First-principles data

With r²SCAN+rVV10, we obtain for ZrTi$_{2}$Se$_{2}$Te$_{4}$ (P3m1) (+1.6% biaxial strain in the (0001) plane) a volume of 28.4 Å³ per atom.
Calculations on Hg3Zn2Se5 (Cm) (+1% uniaxial strain along [100]) with vdW-DF2 yield a volume of 30.6 Å³ per atom.
Calculations on ordered Mg$_{0.4}$Cd$_{0.2}$Zn$_{0.4}$O (I$\bar{4}$m2) with PBEsol yield a Debye temperature Θ$_{D}$ from the average sound velocity of 386.5 K.
Calculations on Sn$_{4}$Ag$_{2}$Pt (C2/m) with OFR2 yield a ΔH$_{f}$ of -0.16 eV per atom.
Calculations on Y2AsSb (P4/mmm) with SevenNet-0 (machine-learned potential) yield a G$_{VRH}$ of 26.35 GPa, a Hill-averaged Young's modulus of 69.87 GPa, a second-order elastic constant C$_{11}$ of 100.5 GPa, a second-order elastic constant C$_{12}$ of 68.51 GPa, a second-order elastic constant C$_{13}$ of 31.18 GPa and a second-order elastic constant C$_{33}$ of 139.1 GPa.
Calculations on C$_{4}$H$_{6}$N$_{2}$O$_{2}$Ge (Pmmn) with rVV10 yield a ΔH$_{f}$ of -0.38 eV per atom.
Calculations on CdI$_{2}$ (R$\bar{3}$m) with r²SCAN+D3(BJ) yield a volume of 36.1 Å³ per atom. In the lab, CdI2 (P3m1) shows a volume of 35.47 Å³/atom (diffraction).
Calculations on CuTa (Cmcm) with PBEsol yield a mean density of states in a window of roughly ±0.2 eV centred on E$_{F}$ of 0.712 states/eV per atom, an average Fermi velocity of 3.679 10⁵ m/s, a G$_{VRH}$ of 59.96 GPa, a Hill-averaged Young's modulus of 163.0 GPa, a ν$_{VRH}$ of 0.359 and a longitudinal sound velocity v$_{l}$ (polycrystalline) of 4.422 km s⁻¹.
With r²SCAN+SOC, we obtain for In$_{7}$Te (Fm$\bar{3}$m) (-0.8% uniaxial strain along [111]) a calculated band gap of 0.00 eV.
With M06-SX, we obtain for 15R-ZnS (+1.5% uniaxial strain along [0001]) a calculated minimum direct band gap of 3.374 eV. As measured, unstrained ZnS (zincblende, F-43m) has a band gap of 3.66 eV (300 K, direct).
Calculations on C$_{13}$H$_{12}$Cl$_{2}$N$_{2}$OZn (P$\bar{1}$) (at 2 GPa) with r²SCAN+rVV10 (remark: doubtful) yield an orientationally averaged effective hole mass (harmonic average) of 5.829 m0.
Calculations on VNbK$_{2}$S$_{4}$ (P$\bar{6}$m2) with SevenNet-l3i5 (machine-learned potential) yield a lowest optical phonon frequency at Γ (imaginary shown as negative) of 43.32 cm^-1.